Crystal	Symmetry	System	Functional	Average volume per atom [Å^3/atom]	experiment
tetragonal rutile tin dioxide	-	-0.8% axial strain in the [110] direction	rVV10	12.7	unstrained SnO2 (P42/mnm): volume = 11.97 Å³/atom (diffraction)
rhombohedral AgBiS2 (silver bismuth sulfide)	R-3m	-	PET-OMat-S (machine-learned potential)	22.6	AgBiS2 (P-3m1): volume = 22.79 Å³/atom (diffraction)
Nb3PbC	Cmcm	-	PET-MAD-S 1.6 (machine-learned potential)	17.0	-
orthorhombic TiVCr intermetallic	Imma	-	DFT-PBEsol	13.7	-